DFT results

Ca4 Cd4 Ge3 Si1 (#107) was studied in SevenNet-0 (machine-learned potential), where its lowest ω_opt(Γ) (< 0 if imaginary) equals 61.17 1/cm. Within DFT-PBEsol, Ba3 P4 Zn2 (#12) is found to have a bulk modulus of 51 GPa. zinc selenide (#194) was studied in DFT-PBEsol, where its V/N equals 19 Å^3/atom. In experiments on ZnSe (F-43m), the volume is 22.55 Å³/atom (diffraction). Within SevenNet-l3i5 (machine-learned potential), O1 Y3 Zr1 (#221) is found to have a shear modulus (VRH average) of 27.73 GPa, an isotropic Young's modulus in the Voigt–Reuss–Hill (VRH) scheme of 75.24 GPa, an elastic stiffness coefficient c11 of 117.5 GPa, an elastic stiffness coefficient c12 of 72.69 GPa, an elastic stiffness coefficient c44 of 31.97 GPa and a polycrystalline Poisson's ratio ν (Hill average) of 0.357.